Computed values

PET-MAD-S 1.6 (machine-learned potential) gives MgZn3O4 (Cmmm) (-0.8% uniaxial strain along [100]) a volume of 9.6 Å³ per atom. When NbSiAs (P4/nmm) is measured, the volume is 16.04 Å³/atom (diffraction). SG4 predicts that NbSiAs (#129) has a volume of 15.7 Å³ per atom. SevenNet-l3i5 (machine-learned potential) predicts that CaRhNiSn$_2$ (#119) has a volume of 21.5 Å³ per atom. In the lab, Ba2V3O9 (P21) shows a volume of 14.70 Å³/atom (diffraction). DFT (PBEsol) predicts that Ba2V3O9 (P21) has a volume of 14.6 Å³ per atom. hybrid DFT (HSE06) predicts that Sr$_4$CdHgAs$_4$ (#8) has a volume of 29.0 Å³ per atom. DFT (LDA) gives Fe$_3$CoS$_4$ (#121) a volume of 15.0 Å³ per atom. DFT (r2SCAN) gives MgSnS$_2$ (#166) (under an applied pressure of 2 GPa) a volume of 20.6 Å³ per atom. DFT (PBEsol) gives Sc$_3$InO (#221) a volume of 17.0 Å³ per atom.